At the GGA-PBEsol level, Mn5CdTe [P4/mmm] shows a density of 7.830 g/cc, a mean nearest-neighbour (NN) spacing of 2.679 Å, a length of lattice vector a of 3.802 Å, a c lattice constant of 7.552 Å and an avg. NN distance at the Te site (8 neighbors) of 2.679 Å.

At the LDA level, RuBNP [P-6m2] (remark: doubtful: it relaxed to a cell whose proportions differ from the given one's by over 8%) shows a volume of 12 Å3/atom.

According to PET-OMat-S (machine-learned potential), L12 ScAl3 [Pm-3m] has a VRH shear modulus G of 60.44 GPa, a VRH-averaged elastic modulus E of 146.0 GPa, a single-crystal elastic constant C11 of 167.6 GPa, a single-crystal elastic constant C12 of 41.36 GPa, a single-crystal elastic constant C44 of 58.72 GPa and a Poisson's ratio (Hill) of 0.208. Experimentally, it has a shear modulus of 68 GPa (L1_2, 298 K), a Young's modulus of 166 GPa (L1_2, 298 K) and a Poisson's ratio of 0.22 (L1_2, 298 K).

At the GGA-PBEsol level, Zr2Al3C4 [P63/mmc] shows an enthalpy of formation of -0.5 eV/atom.

According to MACE-MPA-0 (machine-learned potential), Zr2TiS6 [P-3m1] (remark: without LO-TO splitting) has a highest optical phonon frequency at Γ of 314 cm-1.

According to GGA-PBEsol, ZrNb2N3 [P-3m1] (external pressure of 6 GPa) has a length of lattice vector a of 3.118 Å, a c lattice constant of 7.615 Å, a density of 8.265 g/cc, a mean nearest-neighbour (NN) spacing of 2.194 Å, a min. Nb–1NN distance of 2.185 Å and a longest Nb bond length in the first coordination shell of 2.186 Å.

At the PET-OMAD-S+D3(BJ) (machine-learned potential) level, GaSc2Al3N6 [Amm2] shows an incompressibility of 235 GPa.

According to PET-OMat-S (machine-learned potential), GeSi2C2Sn [Cm] (ε_biax = -1.5% in the (100) plane) has an energy relative to the unstrained structure of 5.671 meV atom⁻¹ and an average in-plane normal stress (+ tensile, − compressive) of -3.981 GPa.

According to GGA-PBEsol, Hf2Zr3N5 [I4/mmm] has a volume of 12 Å3/atom.

At the GGA-PBEsol level, CdHgSe2 [P-4m2] shows a lowest optical phonon frequency at Γ (imaginary shown as negative) of 27.83 cm-1.

According to GGA-PBEsol, Cd2SSe [R-3m] (ε_biax = +0.8% in the (0001) plane) (remark: doubtful: the average over energy may be far from the value at the Fermi level itself, and can even change the other way) has a density of states within about 0.2 eV of the Fermi energy of 0.130 states/eV per atom.

At the PET-OMAD-S (machine-learned potential) level, tungsten phosphide (WP) [I41md] shows a volume of 14 Å3/atom. As measured, WP (Pnma) has a volume of 14.39 Å³/atom (diffraction).

At the r²SCAN level, CaAl2Si2 [P-3m1] shows a volume of 21 Å3/atom. When it is measured, the volume is 21.11 Å³/atom (diffraction).

According to GGA-PBE, AgInAu2Sn [P3m1] (at 4 GPa) has a volume of 21 Å3/atom.

At the LDA level, an isolated sheet of lead(II) oxide (PbO) shows a length of lattice vector a of 3.428 Å, a b-axis length of 3.429 Å, a mean nearest-neighbour (NN) spacing of 2.214 Å and a geometric thickness (center to center of the outermost atoms) of 2.788 Å.

At the EAM (force field) level, PdNi2 [P63/mmc] shows a lowest optical phonon frequency at Γ (imaginary shown as negative) of -79.65 cm-1.